First-principles data

crystal; space group; system; method; remark; highest Γ-point phonon frequency [cm⁻¹]; observed
boron suboxide; R-3m, rhombohedral; -; PBEsol; without LO-TO splitting; 1149; -
NaAg2; Fd-3m, cubic; -; PBEsol; without LO-TO splitting; 221; -
ordered Mg0.5Cd0.5Te; P3m1, trigonal; -; PET-OMAD-S (machine-learned potential); without LO-TO splitting; 243; -
cubic gallium arsenide; -; -1.2% uniaxial strain along [110]; PBEsol; without LO-TO splitting; 267; unstrained GaAs (F-43m): highest zone-centre phonon 267.5 cm⁻¹ (zone-centre TO phonon)